[r²SCAN] magnesium telluride (MgTe) [No. 166]: cell volume per atom = 26.3 Å3/atom [experiment: MgTe (P63mc): volume 33.00 Å³/atom (diffraction)]